Q: What does HSE03 give for ScInGeS (space group P3m1)?
A: The calculated VBM–CBM gap is 0.00 eV.

Q: What does MACE-MPA-0 (machine-learned potential) give for GaSb (space group I-4m2, no. 119) (at 1 GPa)?
A: The V/N is 23.5 Å3/atom.

Q: What does DFT (PBEsol) give for Fe3Al (space group Fm-3m, no. 225) (remark: without LO-TO splitting)?
A: The maximum zone-center phonon frequency (no LO-TO splitting) is 368 cm^-1.

Task: estimate the r2SCAN meta-GGA result for Mn3GaN (space group Pm-3m, no. 221) (+1.5% biaxial strain in the (001) plane).
Answer: mean density of states in a window of roughly ±0.2 eV centred on EF 0.591 states/eV per atom, spin polarisation of the electronic states near the Fermi level -42.45 % and highest spin moment of any atom 2.967 μ_B
In the lab, unstrained Mn3GaN (cubic, Pm-3m) shows an ordered moment of 2.34 μB (for Mn, 4.2 K).

Task: estimate the WC result for Ba3HfPb2O9 (space group P4/mmm, no. 123).
Answer: mean density of states in a window of roughly ±0.4 eV centred on EF 0.317 states/eV per atom

Task: estimate the DFT-LDA result for ordered In0.5Ga0.5S0.25Se0.75 (space group P3m1, no. 156) (-3% uniaxial strain along [11-20]).
Answer: calculated smallest valence-to-conduction band gap at the same k-point 0.422 eV

Task: estimate the DFT (PBEsol) result for YAlO3 (space group I4/mcm, no. 140) (at 2 GPa).
Answer: calculated density 5.501 g cm⁻³, average nearest-neighbor distance 1.955 Å and shortest interatomic distance involving Al 1.851 Å
In the lab, YAlO3 (orthorhombic perovskite, Pnma) at ambient pressure shows a density of 5.35 g/cm³.

Task: estimate the DFT (PBE) result for WGe3O8 (space group C2).
Answer: hole effective mass mh* harmonically averaged over directions 7.274 mₑ

Task: estimate the MACE-MPA-0 (machine-learned potential) result for Mg2CdZn3O6 (space group R3, no. 146).
Answer: V/N 13.0 Å3/atom

Task: estimate the DFT (PBEsol) result for PtTe (space group P42/mmc, no. 131).
Answer: V/N 26.2 Å3/atom
As measured, PtTe (P63/mmc) has a volume of 19.93 Å³/atom (diffraction).

Q: What does r2SCAN meta-GGA give for alpha-Ga2O3 (+2.4% biaxial strain in the (0001) plane, other dimensions held)?
A: The εs is 17.0.
Experimentally, Ga2O3 (alpha, corundum, R-3c) has a static permittivity of 18.01 (film, along c, 300 K, infrared ellipsometry with LST relation).

Task: estimate the SevenNet-0 (machine-learned potential) result for FeNi5O6 (space group C2/m) (remark: not the ground state).
Answer: V/N 9.6 Å3/atom